VS₂N₃Br₂ in P1̄, neutral xenon interstitial, 32-atom supercell, referenced to the pure elements by r2SCAN (remark: doubtful: it includes the strain energy of another functional's geometry) → ΔEf 1.7 eV
LuSb₂O₄Cl in P4/mmm, neutral antimony-on-lutetium antisite, 32-atom supercell, referenced to the pure elements by HSE06 (remark: doubtful: it includes the strain energy of another functional's geometry) → ΔEf 7.9 eV
Hf₃Sb in P1, arsenic-for-antimony substitution, on 1 of 8 sublattice sites by HSE06 → mean density of states in a window of roughly ±0.4 eV centred on EF 0.459 states/eV per atom
WMoS₃Te in Pm, neutral molybdenum-on-tungsten antisite (next to 5 S and 1 Te), 24-site supercell by HSE06+D3(BJ) → calculated largest energy gap near the Fermi level 1.089 eV, calculated highest occupied to lowest unoccupied eigenvalue gap 1.089 eV
PdNi₂Sn₄ (001) in C2/m, 5.1 Å thick layer by SG4 (remark: doubtful) → mean density of states in a window of roughly ±0.2 eV centred on EF 0.653 states/eV per atom
Cs₂Sr₂STe₂ in C2/m by HSE06 → ΔEf -1.6 eV atom⁻¹
Sr₂Cu₂Zn (100) in Immm, 8.5 Å thick layer by HSE06 → mean density of states in a window of roughly ±0.2 eV centred on EF 0.524 states/eV per atom
Ga₂SeTe₂ (010) in Cc, 7.0 Å thick layer by PET-MAD-S 1.6 (machine-learned potential) → surface energy γ 0.5 J m⁻²
Co₇Pd₄Ni₅ in Pmm2, iron-for-nickel substitution (next to 2 Co, 8 Ni and 2 Pd), 20% Fe-doped by HSE06 (remark: doubtful: the cell isn't fully relaxed) → mean density of states in a window of roughly ±0.4 eV centred on EF 0.347 states/eV per atom, spin polarisation in the vicinity of the Fermi level -35.64 %, total spin magnetic moment of the cell 23.21 μB, maximum local spin moment 3.485 μB
Sc₄GeTe₃ in Cmmm by MGGAC → mean density of states in a window of roughly ±0.4 eV centred on EF 0.479 states/eV per atom
AgCu₃ in P4/mmm by PBEsol → mean density of states in a window of roughly ±0.2 eV centred on EF 0.300 states/eV per atom
Y₂NiZn (110) in P4/mmm, 7.2 Å thick layer by HISS → calculated E_gap 0.0 eV
Co2AgSn4 in R-3m, (10-11) surface, 10.7 Å film by r2SCAN+rVV10 → mean density of states in a window of roughly ±0.2 eV centred on EF 0.702 states/eV per atom
YInSe3 in R3c, neutral Y vacancy, 30-atom cell by HSE06 → average outward breathing displacement of the defect's nearest neighbours 0.023 Å, maximum atomic displacement in the host lattice 2.173 Å
Ba₂V₃O₉ in P2₁ by r2SCAN+D3(BJ) (remark: doubtful) → calculated largest energy gap near the Fermi level 1.347 eV
Cu₂TiTe₃, two-dimensional (2D) nanosheet by HSE06 → mean density of states in a window of roughly ±0.4 eV centred on EF 0.060 states/eV per atom
CaMn₂NAs in Cmcm by LDA → maximum local spin moment 2.823 μB
high-temperature hexagonal BaAl₂O₄ by r2SCAN → volume 15 Å³ per atom; vs experiment: volume = 14.82 Å³/atom (diffraction)
zinc-blende SiGe in F-43m, Cu substituting for Si, 1 in 27 by LDA (remark: doubtful: it includes the strain energy of another functional's geometry) → energy of substitution 1.3 eV
NaLiScSbS₄ in P2/m by r2SCAN → Hill-averaged shear modulus GH 34.31 GPa, Hill-averaged Young's modulus 84.58 GPa, enthalpy of mixing ΔH_mix from the P2/m end members Na₂ScSbS₄ and Li₂ScSbS₄ -1.405 meV/atom, Poisson's ratio from the Hill-averaged bulk and shear moduli 0.232, polycrystalline longitudinal sound velocity 5.449 km s⁻¹, speed of sound (shear waves, polycrystal) 3.217 km s⁻¹
Ag2ZnF5 in Cmcm, (001) surface, 10.6 Å film by r2SCAN+SOC → surface energy γ 0.2 J m⁻²
Ti₃V₂Al in Cmmm by WC → ΔEf -0.1 eV atom⁻¹
In2Al3P5 in C2, Ge substituting for In, 1 in 6 by r2SCAN → energy of substitution 1.7 eV
BaPd2GaSb in P4/nmm, (100) surface, 4.6 Å film by HSE06 → E_vac − EF 3.1 eV
Co4GaAl3 in Pmmm by LDA → mean density of states in a window of roughly ±0.4 eV centred on EF 0.549 states/eV per atom
CrAu₈Ag₂ (100) in P1̄, 9.8 Å thick layer by PBEsol (remark: not the ground state) → mean density of states in a window of roughly ±0.2 eV centred on EF 0.410 states/eV per atom, spin polarisation in the vicinity of the Fermi level 0.31 %, maximum local spin moment 3.606 μB
Ti₂Ir₂Au in P4/mbm, cobalt-for-iridium substitution, on 1 of 12 sublattice sites by r2SCAN → mean density of states in a window of roughly ±0.4 eV centred on EF 0.558 states/eV per atom
Ba₃Zn₂P₄ in C2/m by SevenNet-l3i5 (machine-learned potential) → Hill-averaged shear modulus GH 20.40 GPa, Hill-averaged Young's modulus 52.36 GPa, Poisson's ratio from the Hill-averaged bulk and shear moduli 0.284, polycrystalline longitudinal sound velocity 3.809 km s⁻¹, speed of sound (shear waves, polycrystal) 2.093 km s⁻¹, Debye temperature derived from elastic moduli 233.2 K
RuIr₃ in R3̄m by PET-OMat-S (machine-learned potential) → volume 14 Å³ per atom
Ta₄Pt (100) in I4/m, 10.6 Å thick layer by r2SCAN → calculated E_gap 0.0 eV
Sr₂ZnNBi in P2₁/m by HSE06 → calculated smallest valence-to-conduction band gap at the same k-point 0.625 eV
Nb₂FePtSn₂ in I4̄2d by WC → volume 19 Å³ per atom